Calculated properties

DFT (LDA) gives Pca2₁ Hf0.5Zr0.5O2 with 3.12% Cd on cation sites, compensated by vacancies on 1.56% of O sites (cell and ions relaxed to zero stress, single Zr16Hf15CdO63 SQS cell) (remark: not checked against measurements) a cell length a of 5.197 angstrom, a unit-cell edge b of 4.998 angstrom and a unit-cell dimension along the c axis of 5.034 angstrom.
r2SCAN+rVV10 gives polar orthorhombic (Pca21) Hf0.5Zr0.5O2 with Sc on 12.5% of the cation sites and compensating vacancies on 3.12% of the O sites ((111) film at +2% biaxial strain, one quasi-random Hf14Zr14Sc4O62 cell) (remark: not checked against measurements; the polar phase is strongly distorted) a cell length a of 5.255 angstrom, a unit-cell edge b of 5.087 angstrom and a unit-cell dimension along the c axis of 5.113 angstrom.
DFT (LDA) gives w-AlN:Y with Y at 33.3% of cation sites (cell and ions relaxed to zero stress, single Al32Y16N48 SQS cell) (remark: not checked against measurements) a cell length a of 3.325 angstrom and a unit-cell dimension along the c axis of 5.108 angstrom.
DFT (LDA) predicts that sphalerite-structure GaN:(Mg,Si) with 4.17 at.% Mg and 4.17 at.% Si relative to all cations (cell and ions relaxed to zero stress, single Ga44Mg2Si2N48 SQS cell) (remark: not checked against measurements) has a cell length a of 4.451 angstrom.
r2SCAN+rVV10 gives ZnO (wurtzite), Li content 4.17% and Sc content 4.17% of cation sites (cell and ions relaxed to zero stress, single Zn44Li2Sc2O48 SQS cell) (remark: not checked against measurements) a cell length a of 3.234 angstrom and a unit-cell dimension along the c axis of 5.180 angstrom.
DFT-r2SCAN predicts that B2 PdBe [Pm-3m] (remark: the lattice has imaginary phonons at 295 K in one or more functionals) has a cell length a of 2.813 angstrom. Experimentally, it has a = 2.82 Å (cP2).
DFT-r2SCAN gives zirconium monotelluride [No. 187] a cell length a of 3.806 angstrom and a length of lattice vector c of 3.869 angstrom. As measured, it has a = 3.764, c = 3.86 Å (295 K, powder X-ray diffraction).
DFT-PBEsol gives Zn-doped rutile TiO2 with 1 Zn replacing Ti and 1 O vacancy per 8 formula units (stress-free Cm structure, most stable atomic arrangement found, ideal rutile cell setting (a ≤ b)) (remark: not checked against measurements) an a-axis length of 4.616 angstrom, a cell parameter along the b axis of 4.616 angstrom, a length of lattice vector c of 2.966 angstrom, a V_cell/Z of 31.59 Å^3 and a max. cell-angle deviation from 90° of 1.9 °.
DFT-r2SCAN gives layered hexagonal (held flat) AlN with Sc on 33.3% of the cation sites (clamped to the wurtzite phase's (0001) plane at +3% biaxial strain, one quasi-random Al32Sc16N48 cell) (remark: not checked against measurements) a cell length a of 3.361 angstrom and a unit-cell dimension along the c axis of 4.369 angstrom.
r2SCAN+rVV10 gives Mg/O co-substituted B1-Al0.75Sc0.25N (Mg on 2.08% of cation sites, O on 2.08% of anion sites) (cell and ions relaxed to zero stress, single Al35Sc12MgN47O SQS cell) (remark: not checked against measurements) a cell length a of 4.174 angstrom.
DFT-r2SCAN predicts that wurtzite AlN with 8.33% Mg on the cation sublattice and 8.33% O on the anion sublattice (cell and ions relaxed to zero stress, single Al44Mg4N44O4 SQS cell) (remark: not checked against measurements) has a cell length a of 3.123 angstrom and a unit-cell dimension along the c axis of 4.988 angstrom.
r2SCAN+rVV10 predicts that zinc and vanadium co-doped AlN, rocksalt phase, at 4.17% and 2.08% of the cation sites, respectively (cell and ions relaxed to zero stress, single Al45Zn2VN48 SQS cell) (remark: not checked against measurements) has a cell length a of 4.050 angstrom.